DFT results

We ran MACE-MPA-0 (machine-learned potential) on NaLaTi2O6 (No. 123) (remark: without LO-TO splitting) and found that its highest optical phonon frequency at Γ is 781 cm⁻¹.
When TiCoPtAl (No. 119) is calculated with EAM (force field) (remark: doubtful: it relaxed to a cell whose proportions differ from the given one's by over 8%; without LO-TO splitting), the highest optical phonon frequency at Γ is 318 cm⁻¹.
When Ti5Mo2 (No. 139) is calculated with SevenNet-l3i5 (machine-learned potential) (remark: doubtful: it relaxed to a cell whose proportions differ from the given one's by over 8%; without LO-TO splitting), the highest optical phonon frequency at Γ is 179 cm⁻¹.
When Si2HCl5 (No. 14) is calculated with rVV10 (remark: without LO-TO splitting), the highest optical phonon frequency at Γ is 2207 cm⁻¹.
We ran PET-MAD-S 1.6 (machine-learned potential) on KTaF6 (No. 166) (remark: without LO-TO splitting) and found that its highest optical phonon frequency at Γ is 691 cm⁻¹.
When ZrFeRh4 (No. 216) is calculated with SevenNet-0 (machine-learned potential) (remark: without LO-TO splitting), the highest optical phonon frequency at Γ is 366 cm⁻¹.
We ran MACE-MPA-0 (machine-learned potential) on Mn3Si (No. 223) (remark: without LO-TO splitting) and found that its highest optical phonon frequency at Γ is 291 cm⁻¹.
We ran DFT-r2SCAN on FeCo3Ni3 (No. 107) (remark: without LO-TO splitting) and found that its highest optical phonon frequency at Γ is 304 cm⁻¹.
We ran DFT-PBEsol on InScO3 (No. 160) (remark: without LO-TO splitting) and found that its highest optical phonon frequency at Γ is 597 cm⁻¹.
We ran PET-OMat-S (machine-learned potential) on IrMo4Al5 (No. 123) (remark: without LO-TO splitting) and found that its highest optical phonon frequency at Γ is 358 cm⁻¹.
When Cd5HgS5Se (Cm) is calculated with PET-OMat-S+D3(BJ) (machine-learned potential) (remark: without LO-TO splitting), the highest optical phonon frequency at Γ is 290 cm⁻¹.
We ran DFT (LDA) on ordered GaSe0.5S0.5 (No. 160) (biaxially strained by +2% in the (0001) plane) (remark: without LO-TO splitting) and found that its highest optical phonon frequency at Γ is 333 cm⁻¹. In the lab, unstrained GaSe0.5S0.5 (alloy, layered hexagonal, P63/mmc) shows a highest zone-centre phonon of 340 cm⁻¹ (Raman spectroscopy).
We ran DFT-PBEsol on Ag2ZnSnSe3Te (Cm) (remark: without LO-TO splitting) and found that its highest optical phonon frequency at Γ is 216 cm⁻¹.
We ran PET-OMat-S+D3(BJ) (machine-learned potential) on TeAsBr (No. 12) (remark: without LO-TO splitting) and found that its highest optical phonon frequency at Γ is 219 cm⁻¹.
We ran rVV10 on C18H10Te4 (No. 2) (remark: without LO-TO splitting) and found that its highest optical phonon frequency at Γ is 3128 cm⁻¹.
When Lu2NiAl4Si2 (No. 139) is calculated with MACE-MPA-0 (machine-learned potential) (remark: without LO-TO splitting), the highest optical phonon frequency at Γ is 339 cm⁻¹.